Simulation summary

BaI2 [P-3m1]
functional: PBEsol+D3(BJ)
energy relative to the Pnma phase: 140.9 meV/atom

Mg2SnSiN4 [I-4]
functional: vdW-DF-C09
remark: doubtful: it includes the strain energy of another functional's geometry
ΔE_f: -1.0 eV atom⁻¹

Ni2P [Fm-3m]
functional: PBE
atomic volume: 12 Å^3/atom
experiment: Ni2P (P-62m): volume = 11.17 Å³/atom (diffraction)

TiRu3O8 [P2/m]
functional: PBEsol
shortest O–X distance (X in the first shell): 1.916 Å
maximum distance from O to its first-shell neighbors: 1.982 Å

Fe2Co2Ni [I4mm]
functional: PBEsol
DOS within ~0.2 eV of E_F: 1.254 states/eV per atom
degree of spin polarisation around E_F: -74.08 %
maximum spin magnetic moment on a single atom: 2.552 Bohr magnetons

Na2V3SeO8 [R-3m]
functional: PBE+U
ΔE_f: -2.1 eV atom⁻¹

fcc Fe [Fm-3m]
functional: PBEsol
remark: not the ground state
magnetic moment per atom: 0.9 μ_B/atom
experiment: Fe (fcc, Fm-3m): saturation moment per atom = 2.5 μB (film, metastable fcc, epitaxial, high-spin, lattice constant 3.65 A)

Mg2Hg3Se5 [Imm2]
functional: RPBE
calculated bandgap energy: 0.4 eV

SbSe3 [P4/mmm]
functional: r2SCAN
lowest q = 0 optical phonon frequency ν_opt (minus sign if imaginary): 42.95 cm⁻¹

K8SeS3 [Pm-3m]
functional: MACE-MPA-0+D3(BJ) (machine-learned potential)
lowest q = 0 optical phonon frequency ν_opt (minus sign if imaginary): 68.87 cm⁻¹

BiTe [P-3m1]
functional: vdW-DF2
remark: doubtful: so small a gap may close between the k-points
calculated bandgap energy: 0.0 eV

NiWO4 [P2/c], spins ferromagnetic
functional: vdW-DF
ΔE_f: -1.9 eV atom⁻¹
experiment: NiWO4 (P2/c): formation enthalpy = -1.958 eV/atom (298 K)

demicheleite-(Br) (BiSBr), +2% equibiaxial strain in (010)
functional: PET-MAD-S 1.6+D3(BJ) (machine-learned potential)
energy relative to the unstrained structure: 2.628 meV/atom
avg. in-plane stress (+ = tension): 0.741 GPa

Ni3Bi2S2 [C2/m]
functional: PBE
DOS within ~0.4 eV of E_F: 0.388 states/eV per atom

Zr2SnTiO8 [I-42m]
functional: PBE
ΔE_f: -2.8 eV atom⁻¹

CdCl2, sheet
functional: PBEsol
effective mass of electrons: 0.45 mₑ